First-principles data

* Pb3Sn2SeTe4 (I4mm, no. 107), under an applied pressure of 6 GPa: GGA-PBEsol volume 28.4 Å³/atom
* LiZrIrSi (F-43m, no. 216): mTASK computed smallest direct gap 2.670 eV
* HfMoCN (Pmn21, no. 31): GGA-PBEsol volume 11.2 Å³/atom
* Ba2TlNbO6 (Fm-3m): SCAN mean electron effective mass 0.32 m_e
* Cd2HfO4 (C2/m, no. 12): EV93 computed band gap 2.16 eV
* Ga3AlN4 (R3m, no. 160): RPA@r²SCAN formation energy -0.87 eV/atom
* CdHg3SSeTe2 (Cm, no. 8): r²SCAN volume 31.4 Å³/atom
* thortveitite (scandium pyrosilicate), (100) in-plane biaxial strain of -1.5%: GGA-PBEsol lowest optical phonon at the zone centre (negative if imaginary) 134.1 cm⁻¹, mean electronic relative permittivity 3.609, long-wavelength refractive index (mean over directions) 1.900; vs experimental value: unstrained Sc2Si2O7 (thortveitite, C2/m): refractive index 1.809 (single crystal, at 589 nm, greatest principal value)
* ZnCd3S2Te2 (Cm): PET-MAD-S 1.6+D3(BJ) (machine-learned potential) lowest optical phonon at the zone centre (negative if imaginary) 30.81 cm⁻¹
* Na3RbAg2Bi2 (Pm, no. 6): r²SCAN mean distance from Na to its 15 nearest neighbours 3.778 Å
* Al2NP (Pmc21, no. 26), (010) in-plane biaxial strain of -2%: r²SCAN longest distance from Al to its first shell of neighbours 1.958 Å, strain normal to the (010) plane 1.523 %
* SrB2S4 (Cccm): PET-OMAD-S+D3(BJ) (machine-learned potential) volume 18.1 Å³/atom; vs experimental value: SrB2S4 (R-3): volume 21.93 Å³/atom (diffraction)
* Ba2AlAsO6 (Fm-3m): GGA-PBEsol formation energy -2.42 eV/atom
* TaNbCu3Ti3 (P4mm, no. 99): PET-OMAD-S (machine-learned potential) (remark: without LO-TO splitting) highest zone-center phonon frequency 278 cm-1
* MgLaPtAu (R3m, no. 160): BEEF-vdW density of states within about 0.2 eV of the Fermi level 0.493 states/eV per atom, mean Fermi velocity 5.662 10⁵ m/s
* Rh3P2 (P-4m2, no. 115): r²SCAN resistivity times mean free path, ρλ (along c) 13.77 10⁻¹⁶ Ω m²
* KAgC2 (P4/mmm): GGA-PBEsol static dielectric constant 5.9
* Ti2MoAu (Fm-3m, no. 225): GGA-PBEsol lowest optical phonon at the zone centre (negative if imaginary) 161.3 cm⁻¹
* Ga5PBi3Sb (R3m): PET-OMAD-S (machine-learned potential) formation energy 0.00 eV/atom
* WRh2 (Cmcm, no. 63): MS2 computed band gap 0.00 eV
* YIrH6 (R-3m, no. 166): HSE computed smallest direct gap 3.803 eV, hole mass (harmonic mean over directions) 0.295 m_e, shear modulus (Hill average) 49.26 GPa, Young's modulus (Hill average) 123.9 GPa, elastic constant C11 174.7 GPa, elastic constant C12 44.55 GPa
* Sr4Te3 (R-3m), +1% uniaxial strain along [11-20]: HSE volume 41.4 Å³/atom
* γ-magnesium orthogermanate, uniaxial strain ε = +1.2% along [001]: r²SCAN-L energy relative to the unstrained cell -0.044 meV/atom, uniaxial stress, positive in tension 2.519 GPa
* InGa3N2As2 (R3m, no. 160): GGA-PBEsol volume 17.7 Å³/atom
* KSePTe (Cc, no. 9): GGA-PBEsol computed band gap 1.09 eV
* BeZn4S5 (I-4m2, no. 119), (001) in-plane biaxial strain of -1.2%: r²SCAN volume 18.3 Å³/atom
* Cs2Au2Se3S (Amm2, no. 38): PET-OMat-S (machine-learned potential) (remark: without LO-TO splitting) highest zone-center phonon frequency 293 cm-1
* Pb3SnO6 (R-3, no. 148), under an applied pressure of 6 GPa: DFT-LDA volume 13.2 Å³/atom
* Hf2TiN2 (R-3m, no. 166): PET-OMAD-S (machine-learned potential) shear modulus (Hill average) 119.4 GPa, Young's modulus (Hill average) 297.9 GPa, elastic constant C11 363.6 GPa, elastic constant C12 97.80 GPa, elastic constant C13 121.4 GPa, elastic constant C33 362.0 GPa
* MnIr (Cmmm, no. 65): TASK (remark: not the ground state) density of states within about 0.2 eV of the Fermi level 0.817 states/eV per atom, mean Fermi velocity 3.519 10⁵ m/s, spin polarisation near the Fermi level 50.81 %, largest spin moment on one atom 3.529 μB
* K2LiOCl (P4/mmm, no. 123): GGA-PBEsol bulk modulus 31 GPa
* Si3Ge2Sn (P3m1, no. 156), uniaxial strain ε = -2.4% along [0001]: GFN1-xTB (tight binding) energy relative to the unstrained cell 5.277 meV/atom, uniaxial stress, positive in tension -2.839 GPa